DFT results

cubic antiperovskite Ni₃ZnN was studied in PBEsol, quasi-harmonic to first order, where its average linear thermal expansion coefficient at 300 K (PBEsol) equals 10.2 ppm/°C, its DFT-PBEsol average linear TEC in the range 300–1000 K equals 11.5 ppm/°C and its Grüneisen γ (PBEsol, 300 K) equals 1.87.
Within Boltzmann equation in PET-MAD, on a structure that the potential relaxed and DFT didn't, KCaF3 [Cmcm] (temperature: 300) is found to have an average lattice thermal conductivity at 300 K from the Boltzmann transport equation with a machine-learned potential of 2.87 W/mK, a largest eigenvalue of the κ_l tensor at 300 K (MLIP + BTE) of 3.81 W/mK, a lattice thermal conductivity along the least conductive direction at 300 K (BTE, machine-learned potential) of 1.83 W/mK, a κ_ph anisotropy ratio (max/min, 300 K, MLFF + BTE) of 2.08, an average isotopically pure lattice thermal conductivity at 300 K (BTE, machine-learning potential) of 2.88 W/mK and a MLIP-predicted mean relative line width of the phonon modes at 300 K from the Peierls-Boltzmann equation of 4.0 %.
Within r²SCAN+rVV10, ScAuSi [P6̄m2, hexagonal] is found to have a theoretical density of 8.54 g/cm^3, a ΔE vs. competing phases of -59 meV per atom, a cohesion energy of 5.09 eV atom⁻¹ and a density of states at the Fermi level of 0.12 per eV per atom.
Ta3O6N [Cc] was studied in DFT-r2SCAN, where its ε_∞ equals 5.94, its lowest zone-centre optical mode frequency equals 62 1/cm and its highest Γ-point phonon frequency including LO–TO splitting equals 976 1/cm.
Within phonons alone in PBEsol, at 300 K, ScVC₂ [P6̄m2, hexagonal] is found to have an electron λ_mfp(300 K) of 9.5 nm.
Within DFT-PBE, CsTlPo₄ [P4/mmm, tetragonal] is found to have a cell volume per atom of 45 Å3/atom.
K₂NaPO₄ [I4̄, tetragonal] (gap: HSE06, wavelength: 589, thickness: 500) was studied in an independent-particle absorption spectrum (r²SCAN+rVV10, shifted to HSE06's gap), where its V-number equals 71.5.
Sr2AuSb [Fm-3m] was studied in HSE06, of the electrons alone, at long wavelengths, where its birefringence δ equals 0.000 and its RI equals 4.250.
LiCdInO₃ [C2/c, monoclinic] was studied in r²SCAN, of the electrons alone, where its RI equals 2.129 and its birefringence δ equals 0.050.
Within r²SCAN+rVV10, BaPb₄Se₅ [I4/mmm, tetragonal] is found to have a hole effective mass in the heaviest direction of 0.55 m_0, a splitting between the top two valence bands at the VBM of 0.25 eV, a smallest splitting between the lowest and next conduction bands near the conduction band minimum of 0.01 eV, a minimum splitting between the top two valence bands near the VBM of 0.10 eV and a larger of the average electron and hole effective masses of 0.27 m_0.
Within DFT-r2SCAN, Ho₂TiO₅ [Pnma, orthorhombic] is found to have a static ε_r of 14.
Rh₃InPb₂ [P6̄m2, hexagonal] was studied in r²SCAN+rVV10, where its ΔE vs. competing phases equals 34 meV per atom and its density of states at the Fermi level equals 0.48 per eV per atom.
Within DFT-HSE06, SnO (tin monoxide) [Fm3̄, cubic] is found to have a calculated lowest direct bandgap of 3.44 eV. Experimentally, SnO (P4/nmm) has a smallest direct gap of 2.27 eV.
Sr₂Mg₂Hg [I4/mmm, tetragonal] was studied in DFT-r2SCAN, where its hyperbolic bandwidth equals 0.00 eV, its metric chroma (C*) equals 2, its L* value equals 89, its a* (CIE 1976 L*a*b*) equals 1, its CIE b* equals -1 and its minimum plasma frequency over polarization directions equals 4.70 eV.
Within HSE06 with spin-orbit coupling, Zr₂N₂ICl [Pmmn, orthorhombic] is found to have a calculated E_g of 2.1 eV.
LiBaPO₄ (lithium barium phosphate) [P31c, trigonal] (start: r²SCAN) was studied in GW (G0W0@r²SCAN), where its calculated E_g equals 7.5 eV.
Within r²SCAN+D4, As₈O₁₃ [R3m, rhombohedral] is found to have a cell volume per atom of 16 Å3/atom.
Within r²SCAN+rVV10, KAsF6 [F-43m] (remark: without LO-TO splitting) is found to have a highest optical phonon frequency at Γ of 686 1/cm. In experiments on KAsF6 (R-3), the highest zone-centre phonon is 703 cm⁻¹ (powder, infrared absorption).
Cs₄Te [Pm3̄m, cubic] was studied in r²SCAN+rVV10, where its formation enthalpy equals -0.6 eV atom⁻¹.
BeCN₂ [I4̄m2, tetragonal] was studied in DFT-r2SCAN, where its cell volume per atom equals 9 Å3/atom.
CuMg₂I₅ [P2₁/m, monoclinic] was studied in r²SCAN+rVV10, where its cell volume per atom equals 33 Å3/atom.
WOSF [C2, monoclinic] was studied in DFT-HSE06, where its calculated lowest direct bandgap equals 1.55 eV.
Na₂BiSbS₄ [Ccc2, orthorhombic] was studied in DFT-r2SCAN, where its hole effective mass in the heaviest direction equals 0.84 m_0, its valence-band DOS effective mass equals 0.46 m_0, its splitting between the top two valence bands at the VBM equals 0.83 eV, its minimum splitting between the top two valence bands near the VBM equals 0.71 eV and its larger of the average electron and hole effective masses equals 0.57 m_0.
Na₂MgSnTe₄ [I4̄, tetragonal] was studied in r²SCAN+rVV10, where its theoretical density equals 4.03 g/cm^3 and its cohesion energy equals 2.93 eV atom⁻¹.